When cubic Pt$_6$Mn$_2$B (Fm-3m, cubic) is calculated with DFT-r2SCAN, the cell volume per atom is 15 A^3/atom.

When triclinic AlAg$_5$Te$_4$ (P1, triclinic) is calculated with r2SCAN+rVV10, the cell volume per atom is 26 A^3/atom.

When Co3AlSi5 (Imm2) is calculated with DFT-r2SCAN, the cell volume per atom is 13 A^3/atom.

We ran DFT-r2SCAN on cubic Pd$_3$CaS$_4$ (Pm-3n, cubic) and found that its cell volume per atom is 18 A^3/atom.

When green phase CuY$_2$BaO$_5$ is calculated with DFT-r2SCAN, the cell volume per atom is 14 A^3/atom. When it is measured, the volume is 13.65 Å³/atom (diffraction).

When Cd7Zn24AlPTe31 (R3m) is calculated with HSEsol, the cell volume per atom is 29 A^3/atom.

When Y10Pt5Sn (P4/nbm) is calculated with DFT-r2SCAN, the cell volume per atom is 25 A^3/atom.

We ran DFT-PBEsol on Li5Zr6PtCu24 (P-4m2) and found that its cell volume per atom is 13 A^3/atom.

We ran DFT-r2SCAN on trigonal TaHfAlSr$_3$O$_9$ (P3c1, trigonal) and found that its cell volume per atom is 12 A^3/atom.

When monoclinic AgSbO$_3$ (C2/m, monoclinic) is calculated with DFT-r2SCAN, the cell volume per atom is 14 A^3/atom. In experiments on AgSbO3 (Fd-3m), the volume is 13.44 Å³/atom (298 K, diffraction).

When Na2MgAlGe2 (P-4m2) is calculated with DFT-r2SCAN, the cell volume per atom is 22 A^3/atom.

When tetragonal Ta$_{49}$Si$_{23}$ (P422, tetragonal) is calculated with DFT-r2SCAN, the cell volume per atom is 16 A^3/atom.

We ran DFT-r2SCAN on orthorhombic Mn$_5$Si$_2$ (Ibam, orthorhombic) and found that its cell volume per atom is 13 A^3/atom. Experiment gives Mn5Si2 (P41212) a volume of 12.35 Å³/atom (diffraction).

When orthorhombic Zn$_2$MgO$_3$ (Immm, orthorhombic) is calculated with DFT-r2SCAN, the cell volume per atom is 10 A^3/atom.

When orthorhombic OsMo$_3$Ta$_4$ (Pmmm, orthorhombic) is calculated with DFT-r2SCAN, the cell volume per atom is 16 A^3/atom.

When triclinic TiNi$_7$Y$_7$LiF$_{40}$ (P1, triclinic) is calculated with DFT-HSE06, the cell volume per atom is 14 A^3/atom.

We ran DFT-HSE06 on (NH4)2MgRuF6 (I4/m) and found that its cell volume per atom is 8 A^3/atom.

We ran DFT-r2SCAN on orthorhombic NiMg$_4$O$_5$ (Fdd2, orthorhombic) and found that its cell volume per atom is 9 A^3/atom.

When hexagonal Co$_5$Eu (P6/mmm, hexagonal) is calculated with DFT-r2SCAN, the cell volume per atom is 14 A^3/atom.

When monoclinic Ca$_3$N$_2$ (C2/m, monoclinic) is calculated with DFT-r2SCAN, the cell volume per atom is 17 A^3/atom.

When hexagonal Na$_2$Rb (P6/mmm, hexagonal) is calculated with DFT-r2SCAN, the cell volume per atom is 55 A^3/atom.

We ran r2SCAN+rVV10 on orthorhombic Zr$_2$O$_3$Te (Pcca, orthorhombic) and found that its cell volume per atom is 15 A^3/atom.

We ran DFT-r2SCAN on monoclinic AlGa$_3$Sr$_4$Li$_4$N$_8$ (Pm, monoclinic) and found that its cell volume per atom is 13 A^3/atom.

We ran DFT-HSE06 on monoclinic InAs$_3$O$_6$ (P2$_1$, monoclinic) and found that its cell volume per atom is 19 A^3/atom.

We ran DFT-r2SCAN on tetragonal NbZrNaSi$_2$As$_2$ (I4mm, tetragonal) (nonmagnetic calculation) and found that its cell volume per atom is 19 A^3/atom.

When monoclinic Nb$_2$MgO$_4$ (Cc, monoclinic) is calculated with DFT-r2SCAN, the cell volume per atom is 11 A^3/atom.

We ran DFT-r2SCAN on trigonal Ga$_2$Zn$_3$IrNi$_6$ (P-3m1, trigonal) and found that its cell volume per atom is 12 A^3/atom.

When Y2O2(O2) (C2/m) is calculated with r2SCAN+rVV10, the cell volume per atom is 13 A^3/atom. Experimentally, Y2O2(O2) (P21/c) has a volume of 17.16 Å³/atom (diffraction).

When orthorhombic NiSrO$_3$ (Pnma, orthorhombic) is calculated with r2SCAN+U, the cell volume per atom is 12 A^3/atom.

When orthorhombic MoW$_2$ZrScC$_5$ (Pmn2$_1$, orthorhombic) is calculated with DFT-r2SCAN, the cell volume per atom is 11 A^3/atom.

We ran r2SCAN+rVV10 on triclinic Ir$_2$RuPdTe$_8$ (P-1, triclinic) and found that its cell volume per atom is 23 A^3/atom.

When rhombohedral PdSi$_9$ (R-3m, rhombohedral) (nonmagnetic calculation) is calculated with DFT-r2SCAN, the cell volume per atom is 19 A^3/atom.